| formula | symmetry | case | theory | remark | result | lab value |
|---|---|---|---|---|---|---|
| copper ruthenium oxide (Cu₂RuO₆) | P1̄ | - | r2SCAN meta-GGA | - | computed smallest direct gap 0.21 eV | - |
| alpha-PbO2-type germanium(IV) oxide | Pbcn | - | r2SCAN meta-GGA | - | magnetization M 0.00 μB/atom | - |
| rubidium thorium iridium oxide (Rb₂ThIrO₆) | P6₃mc | - | HSE06 hybrid DFT | - | computed energy gap 2.03 eV | - |
| intermetallic NbNi₂Pd₉ | P3̄m1 | - | r2SCAN meta-GGA | - | E_f -0.14 eV/atom | - |
| Pd2VF7 | P42/mnm | - | HSE06 hybrid DFT | - | HSE06-calculated average altermagnetic (AM) splitting of opposite-spin bands 0.025 eV | - |
| orthorhombic disilver sulfate | Fddd | - | r²SCAN+rVV10 | - | average volume per atom 13.4 Å³ per atom | volume 13.40 Å³/atom (diffraction) |
| intermetallic MnFe₄Ga | Cmmm | - | DFT (PBEsol) | - | E_f -0.02 eV/atom | - |
| sodium tungsten oxide (Na₄WO₅) | P1̄ | - | HSE06 hybrid DFT | - | computed smallest direct gap 5.06 eV; computed Eg^SOC 4.98 eV | - |
| Y2Zn2O5 | P21/c | - | r2SCAN meta-GGA | - | D_calc 5.29 g/cm^3; E_compound − E_competing phases 77 meV atom⁻¹; cohesive energy 5.62 eV/atom | - |
| La3Th3PaO13 | R3 | - | r2SCAN meta-GGA | - | bulk modulus K 164 GPa | - |
| intermetallic HfNi₃ | P6₃/mmc | - | r2SCAN meta-GGA | - | magnetization M 0.00 μB/atom | - |
| Be₃N₂ (triberyllium dinitride) | R3̄c | - | r2SCAN meta-GGA | - | magnetization M 0.00 μB/atom | - |
| manganese cobalt antimonide (Mn₃CoSb₅) | P3m1 | - | r²SCAN+rVV10 | the magnetic order is undecided | maximum local magnetic moment 3.86 μ_B; magnetisation μ0M 0.72 T; magnitude of the spin polarization at the Fermi level 21 %; energy by which FM order is favored over the best competing order 0.0 meV per magnetic atom | - |
| strontium lanthanum zinc oxide (SrLa₂ZnO₅) | I4/mcm | - | r2SCAN meta-GGA | - | E_f -3.04 eV/atom | - |
| LaNiInRuO₆ | R3 | - | r²SCAN+U | - | E_f -2.02 eV/atom | - |
| MnFeC | P63mc | (20-23) surface, no spin | DFT (PBEsol) | - | surface energy 3.49 J/m2 | - |
| strontium scandium titanium sulfide (SrSc₂TiS₆) | Pnma | - | r2SCAN meta-GGA | - | computed energy gap 1.24 eV | - |
| titanium ruthenium germanide (Ti₄RuGe) | P3̄m1 | - | r2SCAN meta-GGA | - | D_calc 6.50 g/cm^3; E_compound − E_competing phases 83 meV atom⁻¹; DOS at EF 0.45 per eV per atom | - |
| Na₃AcBi₂Se₄S₂ | C2/m | - | r2SCAN meta-GGA | - | rigidity modulus 22 GPa; tensile modulus 54 GPa | - |
| lanthanum tantalum copper silicide (LaTaCuSi) | P4/nmm | - | r2SCAN meta-GGA | the magnetic order is undecided | maximum local magnetic moment 0.20 μ_B; magnetisation μ0M 0.00 T; magnitude of the spin polarization at the Fermi level 0.00 %; energy by which FM order is favored over the best competing order -1 meV per magnetic atom | - |
| zinc indium chromium sulfide (Zn₂InCrS₅) | Pm | - | r²SCAN+rVV10 | the magnetic order is undecided | maximum local magnetic moment 2.87 μ_B; magnetisation μ0M 0.19 T; energy by which FM order is favored over the best competing order 0.0 meV per magnetic atom | - |
| Ag₂SiO₃(O₂) | P2₁ | - | r2SCAN meta-GGA | - | average volume per atom 14.4 Å³ per atom | - |
| lithium manganese carbide (LiMnC) | P4/nmm | - | r2SCAN meta-GGA | - | magnetization M 0.00 μB/atom | - |
| aluminum silicide (AlSi₆) | Pmm2 | - | r2SCAN meta-GGA | - | D_calc 2.35 g/cm^3; E_compound − E_competing phases 25 meV atom⁻¹; cohesive energy 4.49 eV/atom; DOS at EF 0.07 per eV per atom | - |
| CuFe(BO3)2 | R-3 | - | r²SCANh | - | magnetization M 0.30 μB/atom | - |
| Rh₂S₃ (dirhodium trisulfide) | R3̄ | (101̄4) surface | r2SCAN meta-GGA | - | surface energy 0.88 J/m2 | - |
| YOsAl | Imma | - | r2SCAN meta-GGA | - | magnetization M 0.00 μB/atom | - |
| Tb₂OI₂ | R3̄m | (112̄6) surface | r²SCAN+rVV10 | - | work function 3.26 eV | - |
| strontium magnesium indium nitride (Sr₂MgIn₂N₄) | P4/mmm | - | r2SCAN meta-GGA | - | magnetization M 0.00 μB/atom | - |
| tantalum boride (Ta₃B) | R3̄c | (112̄6) surface | r2SCAN meta-GGA | - | surface energy 2.60 J/m2 | - |
| B27 iron monoboride | - | - | r2SCAN meta-GGA | - | bulk modulus K 237 GPa | bulk modulus 248 GPa (powder, X-ray diffraction in a diamond anvil cell to 24 GPa) |
| NaIn2Bi | Pmma | - | r²SCAN+rVV10 | - | D_calc 7.16 g/cm^3; cohesive energy 2.41 eV/atom; DOS at EF 0.402 per eV per atom | - |